Yb2CdS4 (Fd-3m) was studied in AM05, where its lattice parameter a equals 11.045 angstrom. Experiment gives it a = 11.068 Å (spinel).

Within rVV10, AuAgTe$_{4}$ (P2/c) is found to have a lattice parameter a of 9.142 angstrom, a lattice constant b of 4.552 angstrom, a lattice constant c of 10.432 angstrom and a beta of 124.23 °. In experiments on AuAgTe4 (P2/c), b = 4.478 Å (X-ray structure refinement, on the paper's own axes).